Simulation summary

[PBE] intermetallic HfFe2 (Fd-3m, cubic), zirconium dopant on a hafnium site, 1 out of 8: density of states within about 0.4 eV of the Fermi level = 0.864 states/eV per atom, spin polarisation near the Fermi level = -10.70 %, net spin moment of the cell = 24.51 μB, largest spin moment on one atom = 1.773 μB
[PBEsol] MgPt2Al (P21), (001) surface, 5.0 Å film: work function = 4.15 eV
[PET-OMat-S (machine-learned potential)] ordered AlP0.25As0.5Sb0.25 (R3m, rhombohedral), tellurium dopant on an antimony site, 1 out of 4: substitution energy = -0.37 eV
[PBEsol] transjordanite (Ni2P), (10-10)-oriented surface, film thickness 10.1 Å: work function = 5.05 eV
[PET-OMAD-S+D3(BJ) (machine-learned potential)] ordered InTe0.5Se0.5 (R3m, rhombohedral), two-dimensional (2D) nanosheet, 2L: cleavage energy = 0.51 J/m²
[PBE] α-GeSe (Pnma), sheet, 2 layers: mean electron effective mass = 0.16 electron masses
[PBE+D3(BJ)] S2Se2TaW (P3m1, trigonal), niobium dopant on a tantalum site, 1 out of 4: lattice constant a = 3.289 Å, lattice constant c = 12.38 Å, mean distance from the doped site to its 6 nearest neighbours = 2.518 Å, change in volume per atom = -0.131 %
[PBEsol] MgHgSe2 (Cm), under +2% of biaxial strain in the (10-10) plane ({211} on the underlying cubic axes): theoretical widest gap near the Fermi level = 0.335 eV, theoretical gap between filled and empty levels = 0.335 eV
[r2SCAN] strontium zirconium ruthenium oxide (Sr3Zr2RuO9) (P-3m1, trigonal): density of states within about 0.4 eV of the Fermi level = 0.178 states/eV per atom, spin polarisation near the Fermi level = -99.75 %, shear modulus (Hill average) = 78.33 GPa, Young's modulus (Hill average) = 204.4 GPa, elastic constant C11 = 277.7 GPa, elastic constant C12 = 123.2 GPa
[MACE-MPA-0 (machine-learned potential)] intermetallic Co2Cu3 (R-3m, rhombohedral): formation energy = 0.12 eV per atom
[WC] ordered GeS0.5Se0.5 (P21/m, monoclinic), two-dimensional (2D) nanosheet, layer count 1: theoretical band gap = 1.23 eV [experiment: bulk GeS0.5Se0.5 (alloy, Pnma): band gap 1.28 eV (optical absorption)]
[r2SCAN] alpha-Si2Th, lanthanum dopant on a thorium site, 10% La-doped: density of states within about 0.4 eV of the Fermi level = 0.621 states/eV per atom
[MACE-MPA-0 (machine-learned potential)] hafnium platinum silicide (HfPtSi2) (Pmc21, orthorhombic), (010)-oriented surface, film thickness 20.4 Å: surface energy = 2.27 J/m²
[PBE] tin zinc selenide (SnZnSe2) (R3m, rhombohedral): theoretical band gap = 0.45 eV
[r2SCAN] AsGe, aluminum dopant on a germanium site (site 3 of 3) in a sheet, 16.7% Al-doped: work function = 5.63 eV
[PBE+D3(BJ)] ordered W0.5Mo0.5S0.5Te1.25Se0.25 (Pm, monoclinic): volume = 22.1 Å³ per atom
[PBE] cadmium tin oxide (Cd2SnO4) (Fd-3m, cubic), neutral cadmium vacancy, cell size N_atoms = 28: net spin moment of the cell = 2 μB, largest spin moment on one atom = 0.214 μB
[PBEsol] ordered W0.4Mo0.6S0.6Se1.4 (Cm, monoclinic), chlorine dopant on a sulfur site (site 3 of 3), 1 out of 6 (remark: doubtful: the moment doesn't fit the electron count, so bands are partly filled on this k-mesh): net spin moment of the cell = 0.534 μB, largest spin moment on one atom = 0.308 μB
[PBE0@PBE] β-Ga2O3(100), film thickness 17.9 Å: ionization potential = 8.78 eV
[PBEsol] scandium niobium oxide (ScNbO4) (Cmmm, orthorhombic): highest zone-centre vibration of the computed cell = 795.7 cm⁻¹
[PBEsol] Ag, thin (10-10)-oriented layer, approx. thickness 7 Å, In instead of the outermost Ag: mean distance to the nearest neighbour = 2.838 Å, height between the outermost atoms = 6.717 Å, distance from a replaced site to the nearest atom of the rest of the film = 2.892 Å
[MACE-MPA-0+D3(BJ) (machine-learned potential)] ordered Sn0.5Si0.5O2(100) (P-421m, tetragonal), film thickness 11.3 Å: surface energy = 1.24 J/m²
[PBE0@PBE] HfO4Si(010) (Cmmm, orthorhombic), film thickness 9.8 Å: ionization potential = 8.51 eV
[HSE06@PBE] Na4H3F (P4/mmm), (110) surface, 4.7 Å film: electron affinity = 0.88 eV
[PBE+D3(BJ)] 3R-MoSSe (R3m, rhombohedral), two-dimensional (2D) nanosheet, 2L (remark: doubtful): electron affinity = 3.60 eV
[PET-OMat-S+D3(BJ) (machine-learned potential)] InSb3Se3Te3 (Pm, monoclinic): lowest optical phonon at the zone centre (negative if imaginary) = 46.81 cm⁻¹
[PBEsol] titanium tantalum niobium carbide (TiTa2NbC4) (Cmmm, orthorhombic): density of states within about 0.4 eV of the Fermi level = 0.320 states/eV per atom, shear modulus (Hill average) = 223.3 GPa, Young's modulus (Hill average) = 543.7 GPa, Poisson's ratio (Hill average) = 0.217
[PBE] zincblende AlP: longitudinal speed of sound in a polycrystal = 7.947 km/s, transverse speed of sound in a polycrystal = 4.514 km/s, elastic Debye temperature = 542.2 K [experiment: Debye temperature 687 K (300 K)]
[PBE+D3(BJ)] 3R-InSe, arsenic dopant on a selenium site (site 1 of 2), 1 out of 14: lattice constant a = 4.063 Å, lattice constant c = 24.45 Å, mean distance from the doped site to its 3 nearest neighbours = 2.617 Å, change in volume per atom = -0.519 %
[LDA] Ge6PbSi3Sn2 (Cm, monoclinic): formation energy = 0.10 eV per atom
[SevenNet-l3i5 (machine-learned potential)] AlIn2GaTe3Se (Immm): bulk modulus = 38 GPa
[PBEsol+D3(BJ)] copper gallium bromide (CuGaBr4) (P2/m, monoclinic), two-dimensional (2D) nanosheet, 2L: ionization potential = 4.86 eV